DFT results

Crystal & Space group & Case & Method & Average volume per atom [Å³/atom] & measured \\
\hline
hexagonal Zr5NbC2N4 & #187 & - & DFT (r2SCAN) & 12 & - \\
rhombohedral Pb3Cd2S3Te2 & #160 & - & MACE-MPA-0 (machine-learned potential) & 28 & - \\
EuGe2-type barium disilicide & - & at 0.5 GPa & DFT (LDA) & 24 & BaSi2 (P-3m1) at ambient pressure: volume 25.20 Å³/atom (diffraction) \\
rhombohedral PbZn4SeTe4 & #160 & - & DFT (PBEsol) & 29 & - \\
trigonal ScAlN2 & #156 & +2% isotropic strain within the (11-20) plane & DFT (r2SCAN) & 13 & - \\
LaCuSeTe & R-3m & - & DFT (PBEsol) & 26 & - \\
rhombohedral CaMnSi2O6 & #148 & -2% [11-20] uniaxial strain & rigid-ion Morse (force field) & 12 & unstrained CaMnSi2O6 (C2/c): volume 11.48 Å³/atom (diffraction) \\
monoclinic ZrGe2S5Te & #8 & - & rVV10 & 24 & - \\
tetragonal HfNbCu2Si4 & #99 & - & DFT (r2SCAN) & 14 & - \\
orthorhombic Sr2NiCuP2 & #38 & - & hybrid DFT (HSE06) & 20 & - \\
trigonal RbCsZn2P2 & #164 & - & optB86b-vdW & 27 & - \\
monoclinic Ca3Sn2PbTe6 & #12 & +0.5% isotropic strain within the (001) plane & PET-OMAD-S (machine-learned potential) & 32 & - \\
tetragonal Li5PSe & #123 & - & MS0 & 14 & - \\
tetragonal barium orthogermanate & #139 & - & DFT (r2SCAN) & 15 & - \\
InAl5PAs5 & Pmm2 & at 8 GPa & GFN1-xTB (tight binding) & 20 & - \\
NaAg2PoF & P4/mmm & - & DFT (LDA) & 19 & - \\